When Na$_2$CO$_3$ (sodium carbonate) (space group No. 12) ((010) biaxial strain, ε = +3%) is calculated with DFT (PBE), the longest center-to-vertex distance in the C coordination polyhedron is 1.308 Å and the lattice strain perpendicular to the (010) planes is -1.516 %.
When Pb$_4$Sb$_2$S$_5$Te$_2$ (space group No. 166) is calculated with rev-vdW-DF2, the volume per atom is 27.8 Å^3/atom.
When ZnCaPI (space group No. 160) is calculated with PET-MAD-S 1.6 (machine-learned potential), the elastic stiffness constant C$_{44}$ is 1.29 GPa and the Poisson's ratio (Hill) is 0.309.
We ran PET-OMat-S (machine-learned potential) on In$_6$N$_5$P (space group No. 156) and found that its VRH shear modulus G is 42.22 GPa, its Young's modulus (Voigt–Reuss–Hill average) is 111.4 GPa, its elastic stiffness constant C$_{11}$ is 160.2 GPa, its elastic stiffness constant C$_{12}$ is 76.63 GPa, its elastic stiffness constant C$_{13}$ is 66.46 GPa and its elastic stiffness constant C$_{33}$ is 183.4 GPa.
When AlGa$_5$PAs$_5$ (space group No. 6) is calculated with PET-OMat-S (machine-learned potential), the formation energy is -0.37 eV atom⁻¹.
We ran DFT (PBEsol) on GaBSb$_2$ (space group No. 115) (remark: without LO-TO splitting) and found that its top zone-centre optical mode is 520 cm-1.
We ran DFT (PBEsol) on LuBaO$_2$I (space group No. 63) and found that its effective mass of electrons is 0.34 m_e.
We ran DFT (r2SCAN) on Hf$_4$Sr$_2$PbBaO$_{12}$ (space group No. 139) ((001) biaxial strain, ε = -0.5%) and found that its effective mass of electrons is 0.78 m_e.
When Y2HfGeO7 (space group Cm) (at 10 GPa) is calculated with r2SCANh, the computed direct gap E$_g$,dir is 4.089 eV.
When HgInB$_2$C$_2$ (space group No. 164) is calculated with DFT (PBE) (remark: doubtful: it includes the strain energy of another functional's geometry), the formation energy is 0.42 eV atom⁻¹.
We ran CHGNet 0.3.0 (machine-learned potential) on CaAl2Si2-type Cd$_2$BaAs$_2$ and found that its elastic stiffness constant C$_{44}$ is 5.98 GPa, its Poisson's ratio (Hill) is 0.439, its longitudinal wave speed c$_L$ in a polycrystal is 2.552 km/s, its transverse elastic wave velocity in the polycrystal is 0.839 km/s and its elastic Debye temperature θ$_D$ is 92.67 K.
We ran DFT (PBE) on Pb$_3$CuZr$_5$ (space group No. 193) ((0001) biaxial strain, ε = -1%) and found that its density of states within about 0.4 eV of the Fermi energy is 0.782 states/eV per atom, its E(ε) − E(0) is 3.265 meV per atom and its mean in-plane stress (negative in compression) is -2.478 GPa.
When Ta4O5S5 (space group P-1) is calculated with DFT (PBEsol), the volume per atom is 23.3 Å^3/atom.
We ran DFT (PBE) on face-centered cubic thallium (strained +1.5% in shear between [001] and [110]) and found that its density of states within about 0.2 eV of the Fermi energy is 0.532 states/eV per atom and its average Fermi velocity is 11.71 10⁵ m/s.
We ran DFT (r2SCAN) on Sr4Co3F14 (space group P-62m) and found that its magnetic moment per atom is 0.43 μB per atom.
We ran DFT (PBE) on VIrSr$_2$O$_6$ (space group No. 87) ((110) biaxial strain, ε = +3%) and found that its computed electronic band gap is 0.17 eV.
When Zn$_2$Hg$_2$S$_3$Se (space group No. 156) is calculated with DFT-LDA, the bulk modulus B is 69 GPa.
When PtPd$_2$Fe (space group No. 47) (+0.8% [010] uniaxial strain) is calculated with DFT (PBEsol), the density of states within about 0.2 eV of the Fermi energy is 0.973 states/eV per atom, the average Fermi velocity is 3.196 10⁵ m/s, the spin polarization around the Fermi energy is -31.61 %, the highest spin magnetic moment among all atomic sites is 3.108 μ_B, the E(ε) − E(0) is 0.379 meV per atom and the axial stress under uniaxial loading (tensile positive) is 1.115 GPa.
We ran PET-MAD-S 1.6 (machine-learned potential) on Si$_5$GeN$_8$ (space group No. 6) (-3% [100] uniaxial strain) and found that its E(ε) − E(0) is 8.434 meV per atom and its axial stress under uniaxial loading (tensile positive) is -8.210 GPa.
When orthorhombic tungsten ditelluride is calculated with hybrid DFT (HSE06), the computed electronic band gap is 0.00 eV. Experiment gives WTe2 (1T' monolayer, Pmn21) a band gap of 0.06 eV (monolayer, film, doped, ARPES).
We ran DFT (PBEsol) on Ga$_6$P$_4$SbAs (space group No. 8) and found that its mass density is 4.703 g/cm³, its average nearest-neighbor distance ⟨d$_{NN}$⟩ is 2.382 Å, its unit cell dimension a is 6.837 Å, its b lattice parameter is 11.84 Å, its lattice parameter c is 6.836 Å and its lattice parameter β (conventional cell) is 109.5 °.
When 27R-silicon carbide ((0001) biaxial strain, ε = +1%) is calculated with DFT (r2SCAN), the computed direct gap E$_g$,dir is 3.606 eV. In experiments on unstrained SiC (3C, F-43m), the smallest direct gap is 6.0 eV (298 K).
When TaSi$_3$C$_4$ (space group No. 156) (+1.6% [11$\bar{2}$0] uniaxial strain) is calculated with PET-OMat-S (machine-learned potential), the volume per atom is 11.5 Å^3/atom.
We ran DFT (PBEsol) on Cu$_4$Ag (space group No. 12) (+2% (100) biaxial strain, out-of-plane dimension fixed) and found that its density of states within about 0.2 eV of the Fermi energy is 0.304 states/eV per atom, its E(ε) − E(0) is 9.317 meV per atom and its mean in-plane stress (negative in compression) is 6.020 GPa.